How well do first-principles methods describe Na3AlSe3 (P21/c)?

Volume
- calculated, r2SCAN+rVV10: 24.56 Å³/atom
- expt.: 25.46 Å³/atom (diffraction)